We ran r2SCAN on Heusler SnCo2Zr and found that its K0 is 161 GPa.
When tetragonal Al3CuLa [#107] is calculated with PBE, the calculated VBM–CBM gap is 0.00 eV.
When Pt [Fm-3m] is calculated with WC, the average DOS within approximately ±0.2 eV of the Fermi level is 1.896 states/eV per atom and the ⟨vF⟩ is 4.112 10⁵ m/s.
When monoclinic HfTi2CrN4 [#10] (-0.8% equibiaxial strain in (001)) is calculated with LDA, the net magnetic moment μ is 0.13 μB/atom.
When fluorite hafnia is calculated with MS2, the cell volume per atom is 10.7 Å3/atom. Measurements on it find a volume of 11.15 Å³/atom (diffraction).
When Fe2Co5Cu3 [P3m1] is calculated with PBEsol, the E_f is 0.07 eV per atom.
We ran LDA on orthorhombic MoW2NbSe8 [#25] (remark: doubtful: it includes the strain energy of another functional's geometry) and found that its E_f is -0.70 eV per atom.
We ran PBE+D3(BJ) on SnCuO2 [P4mm] (remark: doubtful: it relaxed to a cell whose proportions differ from the given one's by over 8%) and found that its K0 is 38 GPa.
When triclinic Zn4Te3S [#1] is calculated with PBEsol, the a-axis lattice constant is 4.157 angstrom, the b is 7.179 angstrom, the c is 7.986 angstrom, the density is 5.511 g/cm³ and the average nearest-neighbor distance is 2.475 angstrom.
We ran PBE on a two-dimensional (2D) nanosheet of GeBi2Te4 and found that its calculated lowest direct band-gap energy E_dir is 1.200 eV.
We ran GFN1-xTB (tight binding) on hexagonal silicon carbide [#187] (-1% strain applied along the [1-100] axis) and found that its calculated lowest direct band-gap energy E_dir is 2.286 eV. Experimentally, unstrained SiC (3C, F-43m) has a smallest direct gap of 6.0 eV (298 K).
We ran LDA on tetragonal ZnGeO2 [#129] and found that its average DOS within approximately ±0.2 eV of the Fermi level is 0.158 states/eV per atom.
We ran LDA on a two-dimensional (2D) nanosheet of Pb3CdO4 (under an in-plane biaxial strain of +1.6%) and found that its ΔE vs. the undeformed cell is 3.081 meV per atom and its average in-plane stress (tensile positive) is 1.642 N/m.
When CdZnW2O8 [P2] (+0.8% biaxial strain in the (100) plane) is calculated with PBE (remark: doubtful), the orientationally averaged effective hole mass (harmonic average) is 1.702 mₑ.
When half-Heusler SnInLi is calculated with PBE (remark: doubtful), the average DOS within approximately ±0.2 eV of the Fermi level is 0.062 states/eV per atom.
When orthorhombic ZrTi2Ba3O9 [#65] is calculated with PBE, the cell volume per atom is 13.7 Å3/atom.